- hexagonal CdS, +1% (0001) biaxial strain: HSE06@PBE calculated lowest direct band-gap energy E$_{dir}$ 1.968 eV; vs experiment: unstrained CdS (P63mc): band gap = 2.42 eV
- TiWO$_{5}$ (space group #38), +1.5% (100) biaxial strain: LAK (remark: doubtful: the gap is so narrow that the bands may be crossed or inverted) calculated lowest direct band-gap energy E$_{dir}$ 0.532 eV